First-principles data

We ran r2SCAN+rVV10 on PbSrP2S6 in #4 and found that its volume is 23.4 Å³/atom. When SnZnF6 in #148 is calculated with GGA-PBE, the volume is 14.7 Å³/atom. Measurements on it find a volume of 13.55 Å³/atom (diffraction). When Cr2Fe2Tl2O11 in #160 is calculated with r2SCAN+U, the volume is 14.0 Å³/atom. We ran r2SCAN+rVV10 on CmBO3 in #14 and found that its volume is 11.2 Å³/atom. We ran r2SCAN+rVV10 on TlAlSi2Te6 in P1 and found that its volume is 33.2 Å³/atom. We ran r²SCAN on RhNbSi in #62 and found that its volume is 14.6 Å³/atom. In experiments on it, the volume is 14.48 Å³/atom (diffraction). We ran r²SCAN on La2IrO6 in P21/c and found that its volume is 13.6 Å³/atom. We ran r²SCAN on BiSn7Pd4 in #215 and found that its volume is 23.2 Å³/atom. When CuCaP in #194 is calculated with GGA-PBE, the volume is 18.6 Å³/atom. We ran r²SCAN on Be3Eu4Ge3F2 in #160 and found that its volume is 19.2 Å³/atom. When ZnGdI5 in #12 is calculated with r2SCAN+rVV10, the volume is 40.3 Å³/atom. When HgTi3N in #221 is calculated with GGA-PBE, the volume is 14.6 Å³/atom. We ran r²SCAN on vacancy-ordered double perovskite TiCs2Br6 and found that its volume is 35.2 Å³/atom. When gamma-Ag3SI is calculated with r2SCAN+rVV10, the volume is 23.0 Å³/atom. As measured, it has a volume of 23.06 Å³/atom (diffraction). When LuOF in #129 is calculated with r²SCAN, the volume is 11.0 Å³/atom. When CaEu2B2O6 in #166 is calculated with r²SCAN, the volume is 12.8 Å³/atom. We ran r2SCAN+U on Mn2CsF6 in #47 and found that its volume is 15.7 Å³/atom. We ran HSE on Cu2SiSe3 in #44 and found that its volume is 21.0 Å³/atom. When Tl2PtCl6 in Fm-3m is calculated with GGA-PBE, the volume is 28.4 Å³/atom. Experiment gives it a volume of 25.79 Å³/atom (diffraction). We ran HSE on β1-ThK2F6 and found that its volume is 16.2 Å³/atom. We ran r²SCAN on Nb3LuO6 in #148 and found that its volume is 14.3 Å³/atom. We ran GGA-PBE on Cd2AgI7 in #24 and found that its volume is 157.3 Å³/atom. We ran r2SCAN+rVV10 on ordered Bi2Te1.5Se1.5 in #31 and found that its volume is 32.3 Å³/atom. We ran rev-vdW-DF2 on ThLi2Se3 in #12 and found that its volume is 23.6 Å³/atom.